- InNbO4 [C2/m]: a fit to the RPA's screening (on r2SCAN's bands) screening parameter 1.33 Å⁻¹
- AlOY3 [Pm-3m, #221]: G0W0 from r2SCAN G0W0 electron lifetime at 2 eV 2.65 fs, electron IMFP at 2 eV (G0W0) 1.0 nm, electron IMFP at 5 eV (G0W0) 0.4 nm, G0W0 quasiparticle lifetime of holes 2 eV below the Fermi level 5.7 fs, G0W0 hole inelastic mean free path at 2 eV 2.0 nm
- GaRh6Zn5 [Cmmm, #65]: DFT (PBEsol) resistivity ρ at 300 K 4.2 micro-ohm cm
- Ga5Mn2 [P4/mbm, #127], pH: 7: a Pourbaix diagram (r2SCAN, with tabulated energies of ions and oxides) Gibbs free energy relative to the stable Pourbaix phases at 1.23 V and pH 7 4.93 eV/atom, fraction of non-O, non-H atoms dissolved or released as gas at pH 7 and 1.23 V 0.00 %, volume ratio of oxygen-containing solid products to the parent phase at pH 7 and 1.23 V 1.8
- CaMnO2 [R-3m, #166], (10-14) face: DFT (r2SCAN) ionisation energy 3.08 eV
- tetragonal Ba2YCu3O6 [P4/mmm]: HSE06, on the structure from r2SCAN+U, of the electrons alone, at long wavelengths index of refraction (n) 2.137, birefringence magnitude 0.184
- NaTl-type InNa: DFT (r2SCAN) enthalpy of formation -0.25 eV/atom
- Ba2ZnWO6 [Fm-3m]: DFT (r2SCAN) largest eigenvalue of κ_lat (r2SCAN, phonon BTE, T = 300 K) 4.56 W/(m K)
- CaCoF6 [R-3, #148], temperature: 300, grain: 20: Boltzmann equation in r2SCAN+U mean phonon Γ/ω at 300 K (r2SCAN+U BTE) 6.28 %, relative contribution of phonon coherences to the lattice thermal conductivity at 300 K (BTE, r2SCAN+U) 19.87 %
- Bi6NbO12 [R-3]: DFT (r2SCAN) shear modulus G 30 GPa, Young's modulus 80 GPa
- Sr3Au4Ge4 [Immm]: DFT (r2SCAN) atomic volume 23.5 Å³/atom
- Y3C2 [P-3m1]: rev-vdW-DF2 density 4.71 g/cc, energy relative to competing phases 11 meV atom⁻¹, DOS at EF 0.45 per eV per atom
- Ga3AlN4 [Pm]: hybrid DFT (HSE06) computed smallest direct gap 3.69 eV, computed band gap in the presence of spin-orbit coupling 3.69 eV; vs lab value: Al0.25Ga0.75N (alloy): optical gap 4.2 eV (film, nanostructure, 10 K, approximate absorption edge, waveguide layer in GaN quantum dot heterostructure, photoluminescence excitation); Ga3AlN4 (alloy, P63mc): band gap 3.95 eV (film, 106 nm, 300 K, spectroscopic ellipsometry)
- Co2MgO8Tc2 [Imm2, #44]: r2SCAN+U enthalpy of formation -1.67 eV/atom
- MAX-phase CGeV2: DFT (r2SCAN) atomic volume 11.7 Å³/atom
- cubic O3SrTi [Pm-3m, #221]: derived from HSE06, and from the Bethe-Salpeter equation (on r2SCAN's bands, from G0W0's gap), with any spin-orbit correction lowest bright exciton energy (incl. any SOC shift) 3.77 eV